C4H5F2NO2 (P21/c) (at 4.5 GPa) was studied in r2SCAN+D3(BJ), where its volume per atom equals 7.5 A^3/atom. When C4H5F2NO2 (P21/c) at ambient pressure is measured, the volume is 9.49 Å³/atom (293 K, diffraction).

Within r2SCAN meta-GGA, Ti<sub>3</sub>Ir<sub>2</sub>NiGa<sub>2</sub>Al (Amm2) is found to have a volume per atom of 14.6 A^3/atom.

Sc<sub>3</sub>CoIn<sub>2</sub> (P4/mmm) was studied in MACE-MPA-0 (machine-learned potential), where its volume per atom equals 20.1 A^3/atom.

Within MS-B86bl, PbPtO4 (P2/m, no. 10) is found to have a volume per atom of 12.8 A^3/atom.

NbRu<sub>3</sub>O<sub>8</sub> (C2/m) ((001) plane strained biaxially by +1%) was studied in DFT (PBEsol), where its volume per atom equals 10.8 A^3/atom.

TaV<sub>3</sub>Cu<sub>2</sub> (P1) was studied in PET-OMAD-S (machine-learned potential), where its volume per atom equals 13.3 A^3/atom.

Within HSE06 hybrid DFT, CuNiO<sub>2</sub> (I4<sub>1</sub>22) ((100) plane strained biaxially by +3%) is found to have a volume per atom of 10.3 A^3/atom.

Within HSE06 hybrid DFT, ScInS<sub>2</sub> (R3m) (pressurized to 1 GPa) is found to have a volume per atom of 22.3 A^3/atom.